First-principles data

formula & space group & system & measured & method & remark & result \\
\hline
Hf$_2$TaGeO$_8$ & No. 25 & 6 GPa & - & PBEsol & - & distance from oxygen to the furthest atom in its first coordination sphere 2.618 Å; dilatation ΔV/V -3.124 % \\
CuGaO2 & R-3m & on the lattice of CuAlO2 & - & PBEsol & - & minimum optical phonon frequency ω$_{min}$ at the Γ point (imaginary modes negative) 123.5 cm^-1; one-third of the trace of the high-frequency dielectric tensor 6.140; n$_∞$ (orientational average) 2.478; optical anisotropy Δn (n$_e$ − n$_o$) -0.363 \\
Ba$_3$In$_2$O$_6$ & No. 139 & under biaxial strain of -2.4% in the (100) plane, other dimensions fixed & - & PBEsol0 & - & theoretical lowest direct band-gap energy E$_{dir}$ 3.546 eV \\
In$_2$GaAl$_2$P$_5$ & No. 160 & - & - & PET-OMat-S (machine-learned potential) & - & volume per atom 23 Å^3/atom \\
wurtzite GaP & P63mc & - & GaP (F-43m): shear modulus 56.5 GPa, Young's modulus 140 GPa & PBE & - & G$_H$ 50.11 GPa; E$_{VRH}$ 123.4 GPa; elastic tensor component C$_{11}$ 149.6 GPa; elastic tensor component C$_{12}$ 46.89 GPa; elastic tensor component C$_{13}$ 30.52 GPa \\
ordered Ga$_{0.5}$Al$_{0.5}$N & No. 123 & ε = -3% along [001], all other strain components zero & Ga0.5Al0.5N (alloy, P63mc): electronic permittivity 4.4 (film, in the basal plane, infrared ellipsometry) & PBE & - & minimum optical phonon frequency ω$_{min}$ at the Γ point (imaginary modes negative) 216.0 cm^-1; one-third of the trace of the high-frequency dielectric tensor 6.413 \\
cubic BAs & F-43m & - & - & PET-OMAD-S (machine-learned potential) & - & enthalpy of formation 0.0 eV/atom \\
ordered Ge$_{0.25}$Si$_{0.75}$C & No. 160 & - & - & GFN1-xTB (tight binding) & doubtful: it relaxed to a cell whose proportions differ from the given one's by over 8% & electronic DOS in a window of about ±0.2 eV centered on the Fermi energy 0.133 states/eV per atom \\
NaCu$_3$O$_2$ & No. 166 & 10 GPa & - & PBEsol & - & unit cell dimension a 5.891 Å; lattice constant c 7.738 Å; density 5.262 g/cm³; average nearest-neighbour interatomic distance 1.825 Å; shortest Na nearest-neighbour distance 2.061 Å; distance from sodium to the furthest atom in its first coordination sphere 2.061 Å \\
ordered Hf$_{0.5}$Ti$_{0.5}$S$_2$ & No. 164 & ε = +2.4% along [0001], all other strain components zero & - & LDA & - & theoretical lowest direct band-gap energy E$_{dir}$ 0.406 eV \\
WNbSi$_4$ & No. 12 & - & - & BLYP & - & volume per atom 15 Å^3/atom \\
ordered ZnS$_{0.5}$Se$_{0.5}$ & No. 156 & -1.5% equibiaxial strain in (0001) & - & revPBE+D3 & - & ΔE vs. the undeformed cell 4.796 meV per atom; average in-plane stress (tensile positive) -2.279 GPa \\
IrAl$_2$ & No. 123 & under uniaxial strain of +0.5% in the [110] direction & - & PBEsol & - & unit cell dimension a 4.262 Å; lattice constant c 2.795 Å; density 8.051 g/cm³; average nearest-neighbour interatomic distance 2.548 Å; shortest Al nearest-neighbour distance 2.548 Å; distance from aluminum to the furthest atom in its first coordination sphere 3.026 Å \\
Ti$_2$CS$_2$ & No. 139 & - & - & r2SCAN+D3(BJ) & doubtful & electronic DOS in a window of about ±0.2 eV centered on the Fermi energy 0.150 states/eV per atom \\
PtGeSe$_2$ & No. 99 & - & - & HSEsol & doubtful: the step to a band edge, which was taken from another method's bands, may not hold here & theoretical band gap E$_g$ 0.0 eV \\
Li$_{16}$Sb$_2$N$_8$O & No. 148 & - & - & PBE0@PBE & - & theoretical band gap E$_g$ 4.2 eV \\
PtNi5 & Cmmm & no spin & - & PBE & - & total energy relative to the FM-initialised calculation 58.98 meV per Ni atom \\
ordered Hg$_{0.5}$Zn$_{0.5}$S & No. 156 & constrained to the HgZnSe$_2$ lattice & - & SevenNet-l3i5 (machine-learned potential) & without LO-TO splitting & ω$_{max}$(Γ) 246 cm^-1 \\
TiMoAl$_6$ & No. 123 & -2.4% equibiaxial strain in (001) & - & PBEsol & - & volume per atom 15 Å^3/atom \\
SnGeSiO$_6$ & No. 3 & - & - & HSE06@PBE & - & theoretical lowest direct band-gap energy E$_{dir}$ 4.811 eV \\
Ti$_2$WPtSi$_4$ & No. 6 & - & - & PBE & - & enthalpy of formation -0.4 eV/atom \\
HfSnO$_4$ & No. 14 & - & - & PBEsol & doubtful: it includes the strain energy of another functional's geometry & energy difference ΔE with respect to the P$\bar{4}$m2 phase -41.89 meV per atom \\
B2 NiAl & Pm-3m & -0.75% biaxial strain in the (001) plane & unstrained NiAl (B2, Pm-3m): density 5.96 g/cm³ & PBEsol & - & density 6.083 g/cm³; average nearest-neighbour interatomic distance 2.477 Å; shortest Al nearest-neighbour distance 2.477 Å; distance from aluminum to the furthest atom in its first coordination sphere 2.477 Å; out-of-plane strain normal to (001) 1.198 % \\
cubic BaSnO3 & Pm-3m & +1% uniaxial strain along [111], other dimensions held & unstrained BaSnO3 (cubic perovskite, Pm-3m): smallest direct gap 3.57 eV (single crystal, 300 K, STEM-EELS) & PBEsol & - & theoretical lowest direct band-gap energy E$_{dir}$ 1.137 eV \\
NaMnNiF$_6$ & No. 15 & - & - & PBE+U & - & volume per atom 12 Å^3/atom \\
ordered Ga$_{0.25}$Al$_{0.75}$N & No. 156 & - & - & PET-OMAD-S (machine-learned potential) & - & volume per atom 11 Å^3/atom \\
indium(III) antimonide (InSb) & No. 187 & - & InSb (F-43m): volume 34.12 Å³/atom (diffraction) & PBE & - & volume per atom 28 Å^3/atom \\
sodium hydride (NaH) & No. 225 & - & density 1.4 g/cm³ (rock-salt), a = 4.883 Å (cubic rock salt, 300 K, synchrotron powder X-ray diffraction) & PBE & - & density 1.415 g/cm³; average nearest-neighbour interatomic distance 2.415 Å; unit cell dimension a 4.830 Å; mean bond length between the H site and its 6 nearest neighbours 2.415 Å \\
CdI2-type magnesium bromide & - & -0.5% equibiaxial strain in (0001) & unstrained MgBr2 (P-3m1): band gap 8.2 eV & HSE06@PBE & - & theoretical lowest direct band-gap energy E$_{dir}$ 5.625 eV \\
GeSi$_2$ & No. 156 & - & - & PBEsol & - & unit cell dimension a 3.875 Å; lattice constant c 19.21 Å; density 3.426 g/cm³; average nearest-neighbour interatomic distance 2.374 Å \\
Sc$_3$AlGaN$_5$ & No. 44 & - & - & r2SCAN & - & volume per atom 10 Å^3/atom \\
Ga4PAs3 & R3m & -3% uniaxial strain along [0001] & - & GFN1-xTB (tight binding) & - & ΔE vs. the undeformed cell 6.655 meV per atom; longitudinal stress in uniaxial tension (+) or compression (−) -3.022 GPa \\